orthorhombic ordered Ge0.75Si0.25 (Pmmn, no. 59) | r²SCAN+rVV10 | calculated widest gap in the density of states around E_F: 0.524 eV | calculated energy separation between the highest filled and lowest empty states: 0.524 eV
monoclinic SrBi2O4 (C2/m, no. 12) | rVV10 | calculated widest gap in the density of states around E_F: 2.478 eV | calculated energy separation between the highest filled and lowest empty states: 2.478 eV
rhombohedral InSe, vanadium-on-Se substitution (site 1 of 2), substituted fraction x = 1/14 | GW (G₀W₀@r²SCAN) | calculated widest gap in the density of states around E_F: 0.388 eV | calculated energy separation between the highest filled and lowest empty states: 0.388 eV; vs observed: undoped InSe (γ, R3m): band gap 1.29 eV
orthorhombic perovskite LaGaO3, Y-on-La substitution (YLa), 25% Y substitution | B3PW91 | calculated widest gap in the density of states around E_F: 5.719 eV | calculated energy separation between the highest filled and lowest empty states: 5.719 eV; vs observed: undoped LaGaO3 (Pnma): band gap 4.4 eV
CoTeBr (Cm) | MS1 | calculated widest gap in the density of states around E_F: 1.110 eV | calculated energy separation between the highest filled and lowest empty states: 1.110 eV
triclinic K2AsHF6 (P1, no. 1), neutral F vacancy defect (VF) (site 2 of 6), supercell of 30 atoms | HSE | calculated widest gap in the density of states around E_F: 2.803 eV | calculated energy separation between the highest filled and lowest empty states: 2.803 eV | cell spin magnetic moment: 1 μB | maximum spin magnetic moment on a single atom: 0.203 μB
orthorhombic ZrSi3O8 (Cmmm, no. 65), neutral O vacancy defect (VO) (next to 3 Si), supercell of 24 atoms | HSE (remark: doubtful) | calculated widest gap in the density of states around E_F: 2.247 eV
monoclinic In3GaAl2N6 (C2, no. 5), Cd-on-Al substitution (CdAl), substituted fraction x = 1/8 | optB86b-vdW | calculated widest gap in the density of states around E_F: 0.773 eV | calculated energy separation between the highest filled and lowest empty states: 0.000 eV
orthorhombic Bi3AsS6 (Cmc21, no. 36), Sb-on-Bi substitution (SbBi) (site 1 of 2), 8.33% Sb substitution | rSCAN (remark: doubtful: the cells may differ in a second way, such as a distortion that only some of them made, so their differences needn't come from the stated change) | calculated widest gap in the density of states around E_F: 1.543 eV | calculated energy separation between the highest filled and lowest empty states: 1.543 eV
monoclinic BiGaO3 (P21/c, no. 14), Mg-on-Ga substitution (MgGa), substituted fraction x = 1/8 | r²SCAN | calculated widest gap in the density of states around E_F: 3.028 eV | calculated energy separation between the highest filled and lowest empty states: 0.480 eV
orthorhombic Al2MnWO8 (Cmmm, no. 65), neutral Mn-on-Al antisite (MnAl), supercell of 48 atoms | HSE (remark: doubtful) | calculated widest gap in the density of states around E_F: 1.171 eV
ZnGeO3 ilmenite, Co-on-Zn substitution (CoZn), substituted fraction x = 1/8 | GGA-PBEsol (remark: doubtful) | calculated widest gap in the density of states around E_F: 0.802 eV
triclinic RuSi4P4 (P1, no. 1), Al-on-Si substitution (AlSi) (site 2 of 4), substituted fraction x = 1/16 | HSE | calculated widest gap in the density of states around E_F: 1.830 eV | calculated energy separation between the highest filled and lowest empty states: 0.000 eV; vs observed: undoped RuSi4P4 (P1): optical gap 1.9 eV (at an unstated temperature, by diffuse reflectance)
HfPt2S2Se4 (P3m1) | OFR2 | calculated widest gap in the density of states around E_F: 0.367 eV | calculated energy separation between the highest filled and lowest empty states: 0.367 eV
triclinic ordered PbS0.5Te0.5 (P-1, no. 2) | HSE | calculated widest gap in the density of states around E_F: 1.045 eV | calculated energy separation between the highest filled and lowest empty states: 1.045 eV
monoclinic ordered Cd0.75Zn0.25S0.75Te0.25 (Cm, no. 8), Mg-on-Zn substitution (MgZn), substituted fraction x = 1/4 | r²SCANh | calculated widest gap in the density of states around E_F: 1.363 eV | calculated energy separation between the highest filled and lowest empty states: 1.363 eV
MgSc2MoO6 (R3), neutral Sc interstitial, 40-atom cell | HSE12 | calculated widest gap in the density of states around E_F: 1.787 eV | calculated energy separation between the highest filled and lowest empty states: 1.064 eV | cell spin magnetic moment: 9 μB | maximum spin magnetic moment on a single atom: 1.854 μB
MgGa2SnN4 (I-42m), In substituting for Sn, 1 in 4 | HSE (remark: doubtful) | calculated widest gap in the density of states around E_F: 1.674 eV | cell spin magnetic moment: 1 μB
tetragonal LiCuIn2Se4 (I-42m, no. 121), neutral Se vacancy defect (VSe), supercell of 32 atoms | HSE | calculated widest gap in the density of states around E_F: 0.974 eV | calculated energy separation between the highest filled and lowest empty states: 0.974 eV; vs observed: undoped LiCuIn2Se4 (alloy, I-42d): band gap 1.5 eV
triclinic BaAgF5 (P-1, no. 2), Br-on-F substitution (BrF) (site 2 of 5), substituted fraction x = 1/20 | HSE | calculated widest gap in the density of states around E_F: 4.252 eV | calculated energy separation between the highest filled and lowest empty states: 2.484 eV
trigonal SnGe8Si3 (P3m1, no. 156) | HISS | calculated widest gap in the density of states around E_F: 0.409 eV | calculated energy separation between the highest filled and lowest empty states: 0.409 eV
monoclinic Ca5CoO6 (C2/m, no. 12) | HISS | calculated widest gap in the density of states around E_F: 5.539 eV | calculated energy separation between the highest filled and lowest empty states: 5.539 eV | maximum spin magnetic moment on a single atom: 2.765 μB
trigonal BaCuO6I (P312, no. 149), S-on-O substitution (SO), 16.7% S substitution | DD-r²SCANH (remark: doubtful) | calculated widest gap in the density of states around E_F: 2.383 eV
MgSnPAs (I212121), Ge substituting for As, 1 in 8 | HSE (remark: doubtful) | calculated widest gap in the density of states around E_F: 0.604 eV